DFT results

DD-r2SCANH gives Ag2Ga2GeO6 [C2/m] (at 9 GPa) a theoretical lowest direct band-gap energy E_dir of 3.680 eV.

GFN1-xTB (tight binding) gives C8PbSi7 [R3m, no. 160] a theoretical lowest direct band-gap energy E_dir of 2.449 eV.

GLLB-SC gives Cd3HgS3Se [R3m] a theoretical lowest direct band-gap energy E_dir of 1.364 eV.

r2SCAN predicts that In3Al3P2Sb4 [P3m1] (at 6 GPa) (remark: doubtful: the gap is so narrow that the bands may be crossed or inverted) has a theoretical lowest direct band-gap energy E_dir of 0.061 eV.

HSE06 predicts that CaMgTe2 [R-3m, no. 166] (-3.6% biaxial strain in the (0001) plane) has a theoretical lowest direct band-gap energy E_dir of 3.012 eV.

r2SCAN gives CuPS3 [P42/mnm, no. 136] (at 4 GPa) a theoretical lowest direct band-gap energy E_dir of 1.426 eV. When CuPS3 (P42/mnm) at ambient pressure is measured, the band gap is 2.2 eV (298 K, UV-vis diffuse reflectance).

PBEsol predicts that CuAl3As2Se2 [P-4m2] has a theoretical lowest direct band-gap energy E_dir of 0.922 eV.

DD-r2SCANH gives SrSnF6 [P312] a theoretical lowest direct band-gap energy E_dir of 12.29 eV.

LDA predicts that cubic perovskite calcium stannate has a theoretical lowest direct band-gap energy E_dir of 3.058 eV.

HSE06 predicts that LiMgRbS2 [I-4m2, no. 119] has a theoretical lowest direct band-gap energy E_dir of 4.542 eV.

r2SCAN predicts that Mg4SeTe3 [R3m] (-1.6% biaxial strain in the (0001) plane) has a theoretical lowest direct band-gap energy E_dir of 2.558 eV.

r2SCANh gives zinc metagermanate (ZnGeO3) [Amm2, no. 38] (+0.8% uniaxial strain along [010]) a theoretical lowest direct band-gap energy E_dir of 3.002 eV.

HSE06 gives silver thiophosphate (Ag3PS4) [P-43m, no. 215] a theoretical lowest direct band-gap energy E_dir of 1.962 eV. Experimentally, Ag3PS4 (Pmn21) has an optical gap of 2.43 eV (at room temperature, by diffuse reflectance).

PBEsol gives MgPSb3Si2Zn [P1, no. 1] a theoretical lowest direct band-gap energy E_dir of 0.655 eV.

QSGW gives chlorine (Cl) [P21/c, no. 14] (at 3 GPa) a theoretical lowest direct band-gap energy E_dir of 5.486 eV.

HSE06 predicts that AcCuOTe [P4/nmm, no. 129] (+2% biaxial strain in the (001) plane) has a theoretical lowest direct band-gap energy E_dir of 2.107 eV.